Simulation summary

When Mo3Ta2NbC6 (No. 164) is calculated with rSCAN, the volume per atom is 10.7 Å3/atom. We ran DFT (r2SCAN) on K2HSeI (No. 11) and found that its volume per atom is 33.3 Å3/atom. We ran DFT (PBEsol) on K2SeCl4 (I4/mmm) and found that its volume per atom is 29.4 Å3/atom. When anti-Ruddlesden–Popper Ca4As2O (No. 139) is calculated with hybrid DFT (HSE06), the volume per atom is 22.7 Å3/atom. We ran DFT (r2SCAN) on ordered InP0.75Sb0.25 (No. 215) and found that its volume per atom is 27.9 Å3/atom. When Al4NAs3 (No. 38) (biaxially strained by +3% in the (010) plane) is calculated with GFN1-xTB (tight binding) (remark: doubtful: it relaxed to a cell whose proportions differ from the given one's by over 8%), the volume per atom is 19.0 Å3/atom. We ran r2SCAN+rVV10 on Sc2As2STe5 (No. 160) and found that its volume per atom is 27.3 Å3/atom. When Ag5Al (No. 123) (uniaxial strain ε = +1.5% along [100]) is calculated with EAM (force field), the volume per atom is 17.0 Å3/atom. We ran DFT (PBEsol) on Na7BiO6 (No. 146) and found that its volume per atom is 13.8 Å3/atom. We ran vdW-DF-cx on sulphuryl chloride (SO2Cl2) (No. 43) and found that its volume per atom is 21.3 Å3/atom. When WCu3 (P63/mmc) is calculated with DFT (PBEsol), the volume per atom is 12.5 Å3/atom. When NiGa (No. 63) is calculated with HISS, the volume per atom is 12.4 Å3/atom. Measurements on NiGa (Pm-3m) find a volume of 12.09 Å³/atom (diffraction). When zinc tin diphosphide (ZnSnP2) (No. 115) (biaxially strained by -0.8% in the (001) plane) is calculated with PET-MAD-S 1.6 (machine-learned potential), the volume per atom is 22.5 Å3/atom. When HfGaZn (Imma) is calculated with r2SCAN+SOC, the volume per atom is 16.2 Å3/atom. When ordered W0.5Mo2.5Pt (No. 115) is calculated with BEEF-vdW, the volume per atom is 15.9 Å3/atom. We ran r2SCAN+rVV10 on InGeAsS (No. 156) and found that its volume per atom is 25.3 Å3/atom. When TiAlRu2 (No. 12) is calculated with HISS, the volume per atom is 13.5 Å3/atom. When CuAl5 (No. 12) is calculated with optPBE-vdW, the volume per atom is 15.8 Å3/atom. We ran DFT (PBEsol) on Ba4As2HBr (No. 166) (biaxially strained by +1.5% in the (0001) plane) and found that its volume per atom is 33.1 Å3/atom. When Sc4Se3SCl4 (No. 42) (biaxially strained by +1% in the (001) plane) is calculated with SevenNet-l3i5+D3(BJ) (machine-learned potential), the volume per atom is 24.0 Å3/atom. We ran hybrid DFT (HSE06) on Sc2SiTe (No. 166) (biaxially strained by +1% in the (10-10) plane) and found that its volume per atom is 23.3 Å3/atom. When Zn2PdNi (P4/mmm) is calculated with HISS, the volume per atom is 12.9 Å3/atom. When MgCd2O3 (No. 164) (biaxially strained by -0.75% in the (0001) plane) is calculated with DFT (PBEsol), the volume per atom is 11.7 Å3/atom. We ran AM05 on Y2Sc2AlN5 (No. 166) and found that its volume per atom is 11.8 Å3/atom.